Simulation summary

LaBiO2I2 (P4mm); PBEsol+D3(BJ) (remark: doubtful: it relaxed to a cell whose proportions differ from the given one's by over 8%); volume 23.2 A^3/atom
PdCd (P4/mmm); r²SCAN; volume 17.0 A^3/atom [experiment: volume = 16.64 Å³/atom (diffraction)]
intermetallic Sr2PtSn6 (No. 164); PET-OMAD-S (machine-learned potential); volume 26.2 A^3/atom
silver bismuth fluoride (AgBiF4) (No. 123); GGA-PBEsol; volume 15.0 A^3/atom
ScAlN2 (P3m1); GGA-PBEsol; volume 12.2 A^3/atom
rubidium potassium platinum telluride (RbKPtTe2) (No. 44); AM05; volume 33.9 A^3/atom
intermetallic LaScPd2 (No. 123); r²SCAN; volume 21.0 A^3/atom
scandium aluminum nitride (Sc6Al2N) (No. 225); PET-OMAD-S (machine-learned potential); volume 18.9 A^3/atom
Au2Ga2Sb (P63/mmc); PET-OMat-S (machine-learned potential); volume 21.6 A^3/atom
aluminum indium antimonide (Al5InSb6) (No. 157); GGA-PBEsol; volume 30.1 A^3/atom
barium indium arsenide (BaInAs) (No. 62); r²SCAN; volume 32.2 A^3/atom
In4SSeTe4 (No. 8); r2SCAN+D3(BJ); volume 29.3 A^3/atom
CaPdPtAu4 (I-4m2); r²SCAN; volume 18.5 A^3/atom
Hf2SiAsTe2 (P-4m2); rVV10; volume 24.0 A^3/atom
B3NPAs (Cm); r²SCAN; volume 10.9 A^3/atom
alpha-quartz GeO2 (P3121); GGA-PBEsol; volume 13.6 A^3/atom [experiment: volume = 13.54 Å³/atom (298 K, diffraction)]
intermetallic YScIr (No. 62); GGA-PBEsol; volume 21.2 A^3/atom
TiCo4Cu (F-43m); EAM (force field); volume 12.6 A^3/atom
aluminum selenide (Al2Se5) (No. 12); r2SCAN+D3(BJ); volume 24.9 A^3/atom
ScSi (scandium monosilicide) (No. 62); GGA-PBEsol; volume 17.6 A^3/atom
intermetallic TaNb3Cr3 (No. 183); HSE06; volume 15.2 A^3/atom
BaSrCa2Sb2O (I4mm); r²SCAN; volume 29.3 A^3/atom
intermetallic Au3Ag (No. 65); HSE06; volume 17.6 A^3/atom
cubic titanium disulfide; MACE-MPA-0 (machine-learned potential); volume 20.1 A^3/atom [experiment: TiS2 (C2/m): volume = 39.12 Å³/atom (diffraction)]
sodium silver zirconium selenide (NaAg3ZrSe4) (No. 215); r²SCAN; volume 28.0 A^3/atom
Bi2Sb2As3P (Cm); GGA-PBEsol; volume 25.7 A^3/atom
intermetallic GdCu2 (No. 227); MACE-MPA-0 (machine-learned potential); volume 17.5 A^3/atom
La5ScAs2S (Cm); SevenNet-l3i5 (machine-learned potential) (remark: doubtful: it relaxed to a cell whose proportions differ from the given one's by over 8%); volume 29.3 A^3/atom
InSbS3 (No. 12); rVV10; volume 25.3 A^3/atom
TiNbCN (No. 109); r²SCAN; volume 10.4 A^3/atom
zirconium titanium sulfide (Zr2TiS6) (No. 12); r2SCAN+D3(BJ); volume 21.6 A^3/atom
barium gallium germanide (BaGaGe) (No. 187); GGA-PBEsol; volume 26.9 A^3/atom